Computed values

## ScAgSr2O4 in No. 14
HSE results
theoretical direct gap Eg^dir: 3.33 eV

## (120) W2K3N5 surface in No. 80
r²SCAN results
surface energy per unit area: 1.0 J m⁻²

## MgBi4O8 in No. 2
DD-r2SCANH with spin-orbit coupling results
theoretical energy gap: 2.0 eV

## Ta2Hf2C3Cl in No. 160, treated as non-magnetic
r²SCAN results
density: 10.79 g/cm³
cohesive energy: 7.45 eV/atom
DOS at EF: 0.741 per eV per atom

## (0001) Sn3AgTi5 surface in No. 193
r2SCAN+rVV10 results
work function Φ: 3.8 eV

## TaCu2AgSe4 in No. 111
r²SCAN results
theoretical direct gap Eg^dir: 2.24 eV

## AlB2-type ZrB2
r2SCAN+rVV10 results
heat of formation: -1.1 eV/atom
observed: formation enthalpy -326.6 kJ/mol (hexagonal, 298 K)

## ordered Hg0.5Zn0.5PbSb2 in No. 82
r2SCAN+rVV10 results
volume per atom: 34 Å³ per atom

## Cu2GeSeS2 in No. 9
r²SCAN results
density: 4.91 g/cm³
E_hull (compound itself excluded from the hull): 2 meV atom⁻¹
cohesive energy: 3.73 eV/atom

## Cu2Pt3Sm in No. 191
r²SCAN results
volume per atom: 17 Å³ per atom

## (120) orthorhombic SnZnN2 surface in No. 33
r²SCAN results
electron affinity at the semilocal level: 4.99 eV
ionization energy (IE) calculated with a semilocal XC functional: 5.51 eV

## ScIr7 in Fm-3m, (211) surface
r²SCAN results
surface energy per unit area: 2.8 J m⁻²

## Mg4Mo2O9 in P-3c1, (0001) surface
r²SCAN results
surface energy per unit area: 0.9 J m⁻²

## Sr2Ca2Al15 in R-3m
r²SCAN results
magnetic moment per atom: 0.0 μB per atom

## Sr3Ga2As4 in C2/c
r2SCAN+rVV10 results
K0: 50 GPa

## In4Ba5Te4S7 in No. 44
r²SCAN results
volume per atom: 32 Å³ per atom
observed: volume 31.43 Å³/atom (293 K, diffraction)

## TeSeO4 in No. 46, arsenic-for-selenium substitution (AsSe)
the study of a defect (r2SCAN, against HSE06's band edges, with one trapped carrier's self-interaction removed) results
impurity formation energy for a Fermi level at the center of the band gap: 0.02 eV

## Sc4CoRu3 in I4/mmm, (100) surface
the study of a molecule's splitting in DFT (r2SCAN, on a path from the gas that only a learned potential relaxed) results
remark: on (100)
dissociative adsorption barrier of gas-phase H2O (r2SCAN): 0.00 eV

## CuBiSe in No. 62
a learned potential, on slabs that it relaxed and DFT didn't results
⟨γ⟩_Wulff (MLIP-relaxed slabs, not DFT-relaxed): 0.48 J m⁻²
percentage area of the dominant form in the equilibrium habit, from slabs optimised with a machine-learned interatomic potential and not DFT: 15 %
flatness of the Wulff construction from slabs optimized with a machine-learned interatomic potential and not with DFT: 1.106
equilibrium morphology elongation (slabs optimised with an ML potential, not with DFT): 1.07
ECS sphericity from MLFF-relaxed slabs without DFT relaxation: 0.97

## Rb2Sn2Te3 in P21/c
r2SCAN+rVV10 results
shear modulus μ: 7 GPa
Young's modulus: 17 GPa

## (001) Ru2YGe2 surface in No. 139
r²SCAN results
work function Φ: 2.6 eV

## Ti4YN5 in No. 87
r²SCAN results
volume per atom: 10 Å³ per atom

## Sc2SbSe in No. 62
r²SCAN results
heat of formation: -1.5 eV/atom

## CuY2Te in No. 63
r2SCAN+rVV10 results
heat of formation: -0.9 eV/atom

## SnHf2Sc in No. 63
r2SCAN+rVV10 results
heat of formation: -0.3 eV/atom

## (11-21) 1:2 ordered perovskite Ta2MgBa3O9 surface
r²SCAN results
surface energy per unit area: 1.2 J m⁻²

## InCd2LiSe4 in No. 8
r²SCAN results
shear modulus μ: 15 GPa
Young's modulus: 39 GPa

## (110) GaMgAgTe3 surface in No. 81, against: water
HSE06, as a correction to r2SCAN+rVV10 results
HSE06 depth of the valence band maximum below the vacuum level: 5.62 eV
depth of the HSE06 conduction band minimum below the vacuum level: 4.05 eV

## (11-20) Ga3RuZr2 surface in No. 194
r2SCAN+rVV10 results
work function Φ: 4.2 eV

## BeZn3S4 in No. 160
r²SCAN results
hydrogenic donor ionization energy ED: 49.1 meV
effective Bohr radius of a hydrogenic donor: 17.5 Å
static dielectric constant for point-charge screening: 8.4

## (0001) Ga2InAu2 surface in No. 194
r²SCAN results
surface energy per unit area: 0.8 J m⁻²

## ScAg6F12 in No. 148
r2SCAN+rVV10 results
heat of formation: -1.9 eV/atom